* S<sub>3</sub>O<sub>3</sub>F<sub>10</sub> (space group P1): r2SCAN+D4 mass per unit volume 2.58 g/cm3, energy relative to competing phases 71 meV atom⁻¹
* Ir<sub>2</sub>RbO<sub>6</sub> (space group Fd-3m): DFT (PBE) volume per atom 15 Å^3/atom
* Al<sub>2</sub>ScLi (space group Fm-3m): DFT (PBE) formation energy from the elements -0.3 eV atom⁻¹
* AuTeI (space group P2<sub>1</sub>/c): vdW-DF-cx volume per atom 32 Å^3/atom [experimental value: volume 32.36 Å³/atom (diffraction)]